Q: What does GGA-PBEsol give for AuInO (Cmme, no. 67) (at 9 GPa)?
A: The volume is 16.9 Å³/atom.

In experiments on ZnGeAs2 (I-42d), the volume is 22.40 Å³/atom (diffraction).
Q: What does SevenNet-l3i5 (machine-learned potential) give for zinc germanium diarsenide (ZnGeAs2) (P-4m2, no. 115)?
A: The volume is 23.6 Å³/atom.

Q: What does optB88-vdW give for In2ScYN4 (Pmm2, no. 25) (+0.8% uniaxial strain along [100])?
A: The volume is 13.3 Å³/atom.

Q: What does SevenNet-l3i5 (machine-learned potential) give for Mn2FeCuO6 (R3, no. 146)?
A: The volume is 10.2 Å³/atom.

Q: What does GGA-PBEsol give for LiInO (P4/mmm, no. 123) (+0.5% biaxial strain in the (001) plane)?
A: The volume is 13.3 Å³/atom.

As measured, unstrained SrRuO3 (Pnma) has a volume of 12.08 Å³/atom (diffraction).
Task: estimate the MACE-MPA-0 (machine-learned potential) result for tetragonal monostrontium ruthenate (I4/mcm, no. 140) (-2.4% biaxial strain in the (001) plane).
Answer: volume 12.3 Å³/atom

Task: estimate the r²SCAN result for Pb2Sn2CGe3 (R3m, no. 160).
Answer: volume 27.1 Å³/atom

Task: estimate the GGA-PBEsol result for SrScB4C4 (P4/m) (-2% uniaxial strain along [110]).
Answer: volume 10.1 Å³/atom

As measured, unstrained SbSBr (Pnma) has a volume of 26.75 Å³/atom (diffraction).
Task: estimate the LDA result for SbSBr (Pnma) (+1.2% biaxial strain in the (100) plane).
Answer: volume 25.0 Å³/atom

Q: What does GGA-PBE give for InCu2ScO4 (P2/m, no. 10)?
A: The volume is 13.7 Å³/atom.

Q: What does rev-vdW-DF2 give for Hf3WSe2Te6 (P3m1, no. 156)?
A: The volume is 27.4 Å³/atom.

Q: What does GGA-PBEsol give for Sn7Ge2Si7 (P3m1, no. 156)?
A: The volume is 26.2 Å³/atom.

Q: What does LDA give for Ga6InAlP2As6 (Cm, no. 8)?
A: The volume is 22.1 Å³/atom.

Task: estimate the GGA-PBEsol result for GeAl2O4 (Fd-3m, no. 227).
Answer: volume 10.7 Å³/atom

Q: What does PET-OMAD-S+D3(BJ) (machine-learned potential) give for Hg2Cd5SeTe6 (Imm2, no. 44)?
A: The volume is 32.2 Å³/atom.

Task: estimate the PET-MAD-S 1.6 (machine-learned potential) result for SnBi2MgO6 (Cm, no. 8) (at 2.5 GPa).
Answer: volume 13.5 Å³/atom

Q: What does PET-MAD-S 1.6 (machine-learned potential) give for OsRuAs4 (P2/m) (-0.75% uniaxial strain along [001])?
A: The volume is 17.0 Å³/atom.

Q: What does rigid-ion Morse (force field) give for Zn2MgO3 (P3m1, no. 156) (-3% uniaxial strain along [1-100])?
A: The volume is 11.7 Å³/atom.

In the lab, PtAs2 (Pa-3) shows a volume of 17.70 Å³/atom (diffraction).
Task: estimate the GGA-PBEsol result for PtAs2 (Pa-3).
Answer: volume 17.9 Å³/atom

Q: What does GGA-PBEsol give for TiSnPb2O6 (P4mm, no. 99)?
A: The volume is 13.2 Å³/atom.

Q: What does MACE-MPA-0 (machine-learned potential) give for Bi2Mn3Cr3 (P-6m2, no. 187)?
A: The volume is 16.7 Å³/atom.

Q: What does PET-OMat-S (machine-learned potential) give for Ge2BiSbS5 (Cm) (-1% uniaxial strain along [001])?
A: The volume is 25.4 Å³/atom.

In the lab, CuInTe2 (I-42d) shows a volume of 29.33 Å³/atom (diffraction).
Q: What does MACE-MPA-0 (machine-learned potential) give for copper indium ditelluride (CuInTe2) (I-42d, no. 122)?
A: The volume is 31.3 Å³/atom.

Experiment gives NiAl (Pm-3m) a volume of 11.96 Å³/atom (diffraction).
Task: estimate the r²SCAN result for B2 nickel monoaluminide.
Answer: volume 11.7 Å³/atom